| crystal | symmetry | system | functional | remark | result | expt. |
|---|---|---|---|---|---|---|
| Mn₂Ga₅ | P4/mbm | P = 3 GPa | LDA | - | density of states within about 0.4 eV of the Fermi energy 0.510 states/eV per atom; spin polarization near EF -19.08 %; maximum site-projected spin moment 1.892 μB | Mn2Ga5 (P4/mbm) at ambient pressure: ordered moment 1.777 μB (for Mn, neutron diffraction) |
| VScO₃ | P6₃/mmc | - | r²SCAN | - | R(589 nm) 16.51 %; index of refraction n for 589 nm light 2.368; k at 589 nm 0.040; index of refraction n for 193 nm light 2.217; k at 193 nm 1.406 | - |
| GeHf₄S₇Se₃ | P3m1 | - | HSE06 | - | computed lowest direct band-gap energy E_dir 1.502 eV | - |
| LiAg₂TaSe₄ | I4̄ | uniaxial [100] strain of -3% | LDA | - | computed band-gap energy 1.02 eV | - |
| VTiNbS6 | Cm | -2.25% uniaxial strain along [010], other dimensions held | HSE06+D3(BJ) | - | maximum site-projected spin moment 1.383 μB | - |
| RhMn₃Ag₂ | Amm2 | - | PET-OMat-S (machine-learned potential) | not the ground state | E_f 0.21 eV per atom | - |
| Mg4Sn3 | Immm | at 1 GPa | HISS | - | average volume per atom 22.9 Å³ per atom | - |
| C16H14IN3Se2 | P1 | - | rVV10 | doubtful: the cell isn't fully relaxed | E_f 0.01 eV per atom | - |
| NiAu8In5 | Amm2 | - | WC | - | density of states within about 0.4 eV of the Fermi energy 0.346 states/eV per atom | - |
| RuNiCuAl₂ | P3m1 | P = 3 GPa | r²SCAN | - | average volume per atom 13.7 Å³ per atom | - |
| RbNiO6I | P312 | at 3 GPa | HSE06 | - | average volume per atom 14.4 Å³ per atom | - |
| UGeTe | I4/mmm | - | LDA+SOC | - | net magnetic moment μ 0.39 Bohr magnetons per atom | - |
| FeCoPCl | Pmm2 | - | LDA | - | density of states within about 0.2 eV of the Fermi energy 0.643 states/eV per atom; average Fermi velocity 2.323 10⁵ m/s | - |
| CuNbO₃ | C2/m | - | HSE06 | - | computed band-gap energy 2.39 eV | band gap 2.0 eV |
| La₂Zn₂Cu | C2/m | - | PET-MAD-S 1.6 (machine-learned potential) | doubtful: it relaxed to a cell whose proportions differ from the given one's by over 8% | E_f -0.32 eV per atom | - |
| TaNiGa2 | P4/mmm | - | r²SCAN | - | compression modulus 174 GPa | - |
| Zr₆AuSn | Pm3̄ | - | PBEsol | - | density of states within about 0.2 eV of the Fermi energy 0.590 states/eV per atom; shear modulus (VRH average) 65.60 GPa; Young's modulus E in the Hill approximation 166.8 GPa; elastic constant C11 240.7 GPa; elastic constant C12 61.65 GPa; elastic constant C44 53.18 GPa | - |
| NiAs-type BaO | P63/mmc | - | r2SCAN+SOC | doubtful | hole effective mass (harmonic mean over directions) 1.009 mₑ | - |
| Y₃RuSn₃Ge₂ | P6̄2m | uniaxial [11̄00] strain of -0.75% | PBEsol | - | density of states within about 0.2 eV of the Fermi energy 0.537 states/eV per atom; total energy per atom referenced to zero strain -0.430 meV atom⁻¹; uniaxial stress (tension positive) 0.507 GPa | - |
| antifluorite Mg₂Ge | - | +1% equibiaxial strain in (111) | r²SCAN | - | total energy per atom referenced to zero strain 1.655 meV atom⁻¹; average in-plane stress (tensile positive) 1.304 GPa | - |
| Pb₄HgSe₂Te₃ | I4mm | - | r²SCAN | - | E_f -0.44 eV per atom | - |
| TiNiCo2 | P4/mmm | - | PBEsol+SOC | - | density of states within about 0.2 eV of the Fermi energy 0.964 states/eV per atom; maximum site-projected spin moment 0.873 μB; largest single-atom μ_orb (magnitude) 0.048 μB | - |
| Mo₃VS₈ | P6̄m2 | +1.5% equibiaxial strain in (0001) | vdW-DF2 | - | density of states within about 0.4 eV of the Fermi energy 0.162 states/eV per atom; spin polarization near EF -16.31 %; maximum site-projected spin moment 1.118 μB; total energy per atom referenced to zero strain 5.844 meV atom⁻¹; average in-plane stress (tensile positive) 2.989 GPa | - |
| Ag₂CdSnTeS₂Se | Cm | uniaxial [010] strain of +2.4% | PET-MAD-S 1.6+D3(BJ) (machine-learned potential) | - | average volume per atom 27.1 Å³ per atom | - |
| PbSnO3 | Fd-3m | at 2 GPa | PBEsol | - | density of states within about 0.4 eV of the Fermi energy 0.618 states/eV per atom | - |
| Y2P | P4/nmm | - | PBEsol | - | average volume per atom 22.5 Å³ per atom | - |
| ordered GeSe₀.₂₅Te₀.₇₅ | Pmc2₁ | - | r2SCAN+rVV10 | - | hole effective mass (harmonic mean over directions) 0.125 mₑ | - |
| Co₂NiGa | P4/mmm | parallel magnetic moments | PBEsol | - | average volume per atom 11.0 Å³ per atom | - |
| CuGa₂Te₄ | I4̄2m | orthorhombic Fmm2 starting geometry | rMS-RPBEl | - | average volume per atom 29.8 Å³ per atom | - |
| In₃AlGa₂P₃Sb₃ | P31m | in the In₃AlGa₂As₃Sb₃ lattice | TASK | - | computed lowest direct band-gap energy E_dir 0.585 eV | - |
| ordered MgSe₀.₅Te₀.₅ | Cm | P3m1 configuration | r²SCAN | - | average volume per atom 29.8 Å³ per atom | - |
| KCd₂Hg₂As₃ | R3̄m | - | r²SCAN | - | density of states within about 0.2 eV of the Fermi energy 0.041 states/eV per atom | - |